Crystal & Space group & System & Method & Result & observed \\
\hline
cubic Mn$_7$O$_{12}$Sr & - & - & DFT-r2SCAN & volume 10.1 Å³ per atom & - \\
Ba2SnTe3 & Pnma & - & r2SCAN+rVV10 & G 7 GPa; modulus of elasticity in tension 19 GPa & - \\
rhombohedral BaTiO3 & R3m & - & r2SCAN+rVV10 & formation energy from the elements -3.49 eV atom⁻¹ & BaTiO3 (P4mm): formation enthalpy -1660 kJ/mol (298 K, Barin's thermochemical tables) \\
(0001)-oriented Ba$_2$PdZn surface & R3m, rhombohedral & - & r2SCAN+rVV10 & surface formation energy 0.30 J m⁻² & - \\
C$_{16}$Hf$_7$N$_{32}$Ti & C2, monoclinic & - & r2SCAN, harmonic & r2SCAN frequency of the lowest optical mode at Γ (negative values denote imaginary frequencies) 56 cm-1; highest optical phonon frequency at the Gamma point calculated with r2SCAN without LO/TO splitting 2308 cm-1; r2SCAN frequency of the softest cell-doubling mode (imaginary shown as negative) 23 cm-1; r2SCAN most negative phonon frequency (0 if no imaginary modes) 0 cm-1; maximum phonon frequency (r2SCAN) 2308 cm-1; average phonon frequency (r2SCAN) 607 cm-1 & - \\
B2 ScIr & Pm-3m & - & DFT-r2SCAN & B$_0$ 181 GPa & - \\
FeLu$_7$O$_{32}$W$_8$ & P1, triclinic & - & r2SCAN+U & mass per unit volume 9.57 g/cm³; decomposition energy (negative if stable) 23 meV per atom & - \\
B$_3$MnTi & Cmcm, orthorhombic & - & DFT-r2SCAN & formation energy from the elements -0.83 eV atom⁻¹ & - \\
PaTc$_2$Ti & Fm$\bar{3}$m, cubic & - & DFT-r2SCAN & G 52 GPa; modulus of elasticity in tension 141 GPa & - \\
diopside (CaMgSi2O6) & C2/c & - & r2SCAN+U & formation energy from the elements -3.28 eV atom⁻¹ & formation enthalpy -3206.2 kJ/mol (diopside, 298 K) \\
C$_2$GaV$_3$ & P6$_3$/mmc, hexagonal & interstitial He atom & DFT-r2SCAN & binding energy of a single interstitial He atom -4.00 eV; ΔV on adding one He atom 7.4 Å³; change in the cell's net magnetic moment due to a single helium interstitial 0.00 μB & - \\
Mn$_7$Mo$_8$O$_{48}$Sr$_{16}$Zr & P$\bar{1}$, triclinic & - & r2SCAN+U & volume 12.9 Å³ per atom & - \\